Computed values

Crystal	Space group	lab value	Functional	Volume [Å³/atom]
Li2MgAl20	I4mm	-	r²SCAN	16.3
Ba3(BO3)P	P63/mmc	volume 22.13 Å³/atom (diffraction)	r²SCAN	22.4